Simulation summary

With PET-OMat-S+D3(BJ) (machine-learned potential), we obtain for ordered InP₀.₅As₀.₅ [R3̄m] a volume of 27 A^3/atom.
Calculations on Zn₆Pd₂Pt [C2/m] ((001)-plane biaxial strain: -1.5%) with GGA-PBEsol yield an electronic DOS in a window of about ±0.2 eV centered on the Fermi energy of 0.261 states/eV per atom, an energy relative to the unstrained structure of 2.005 meV per atom and a ⟨σ_∥⟩ (tension positive) of -1.619 GPa.
With BEEF-vdW, we obtain for RuGe₄ [P3₁21] a heat of formation of 0.0 eV/atom.
Calculations on Co7Pt [Fmm2] with GGA-PBEsol yield an electronic DOS in a window of about ±0.2 eV centered on the Fermi energy of 0.838 states/eV per atom, a spin polarization around the Fermi energy of -63.50 % and a largest on-site spin moment of 1.664 μB.
With PET-MAD-S 1.6 (machine-learned potential), we obtain for NaK₃Cl₈F₄ [I4/mmm] a heat of formation of -1.5 eV/atom.
Calculations on rhombohedral AlLaO₃ (shear strain of +3.6% between the [11̄00] and [112̄0] directions) with r²SCAN0 yield a theoretical band gap E_g of 6.3 eV. In experiments on unstrained AlLaO3 (rhombohedral perovskite, R-3c), the band gap is 5.5 eV (single crystal, 300 K, VUV optical absorption).
With GLLB-SC, we obtain for ilmenite-type SnCaO₃ a CBM effective mass of 0.45 m₀.
With MACE-MPA-0 (machine-learned potential), we obtain for Co₇Mo [P6̄m2] a polycrystalline shear modulus in the Voigt-Reuss-Hill approximation of 99.70 GPa, a Young's modulus (Voigt–Reuss–Hill average) of 258.0 GPa, an elastic constant C11 of 349.9 GPa, an elastic constant C12 of 147.2 GPa, an elastic constant C13 of 120.1 GPa and an elastic constant C33 of 401.9 GPa.